compound  space group  system  experiment  theory  remark  result
Ti2PtNiSi4  Pm  +1% biaxial strain in the (001) plane  -  PET-OMat-S (machine-learned potential)  -  E$_{strained}$ − E$_{unstrained}$ 1.665 meV/atom; mean in-plane stress (negative in compression) 1.799 GPa
CN$_{3}$Nb$_{4}$  P3m1  -  -  PET-MAD-S 1.6 (machine-learned potential)  -  average volume per atom 11.1 Å³/atom
ordered In$_{0.5}$Ga$_{0.5}$N  P-4m2  -  -  PET-OMAD-S (machine-learned potential)  without LO-TO splitting  highest optical phonon frequency at Γ 607 1/cm
Br$_{3}$Cs$_{2}$HfI$_{3}$  R3m  -  -  SevenNet-l3i5 (machine-learned potential)  -  ΔH$_{f}$ -1.59 eV/atom
ordered W$_{0.5}$Mo$_{0.5}$Se$_{1.5}$Te$_{0.5}$  P3m1  +0.8% (0001) biaxial strain  -  rev-vdW-DF2  -  E$_{strained}$ − E$_{unstrained}$ 1.643 meV/atom; mean in-plane stress (negative in compression) 1.568 GPa
Co$_{3}$Fe$_{5}$Ni$_{2}$  Cmmm  -  -  EAM (force field)  -  Hill shear modulus 44.26 GPa; E$_{VRH}$ 120.2 GPa
ordered GeSe$_{1.5}$S$_{0.5}$  -  sheet, fixed Sn$_{2}$Se$_{3}$S cell  -  PBE  -  electron affinity (EA) 6.09 eV
LiNbO$_{3}$ (lithium metaniobate)  Pnma  -  LiNbO3 (R3c): volume 10.62 Å³/atom (293 K, diffraction)  PBEsol  -  average volume per atom 10.5 Å³/atom
ordered In$_{0.5}$Ga$_{0.5}$AlO$_{3}$  Cm  -1.5% (100) biaxial strain  -  SevenNet-l3i5 (machine-learned potential)  -  average volume per atom 11.0 Å³/atom
ordered Hg$_{0.875}$Zn$_{0.125}$Se$_{0.375}$Te$_{0.625}$  R3m  -  -  Stillinger-Weber (force field)  -  elastic tensor component C$_{44}$ 14.36 GPa; ν (Hill average) 0.344; longitudinal wave speed c$_{L}$ in a polycrystal 2.948 km s⁻¹; aggregate shear-wave velocity V$_{S}$ 1.438 km s⁻¹; elastic-constant Debye temperature T$_{D}$ 153.4 K
Cu$_{2}$Th  P6/mmm  -  -  PBEsol  -  ΔH$_{f}$ -0.18 eV/atom
ordered Hf$_{0.25}$Zr$_{0.25}$Ti$_{0.5}$Se$_{2}$  Pm  -  -  PBEsol+U  -  electron effective mass 0.44 m0
CuNaSe  P4/nmm  uniaxial strain ∥ [110]: -2.4%  -  RPBE  -  E$_{strained}$ − E$_{unstrained}$ 1.448 meV/atom; uniaxial stress σ (positive in tension) -0.959 GPa
Na₂CoNiO₄  P3̄m1  (0001) in-plane biaxial strain of +0.8%  -  PBEsol  -  unit cell dimension a 2.938 Å; c 10.33 Å; D$_{calc}$ 4.895 g/cm3; average nearest-neighbor distance ⟨d$_{NN}$⟩ 2.048 Å; minimum first-shell distance around O 1.939 Å; longest O bond length in the first coordination shell 1.961 Å
Ca$_{2}$O$_{9}$SrTi$_{3}$  Cmmm  under 4 GPa  -  rigid-ion Morse (force field)  -  average volume per atom 11.4 Å³/atom
orthorhombic perovskite scandium orthoaluminate  -  +2.4% (001) biaxial strain  -  PBE  -  computed VBM–CBM gap 4.60 eV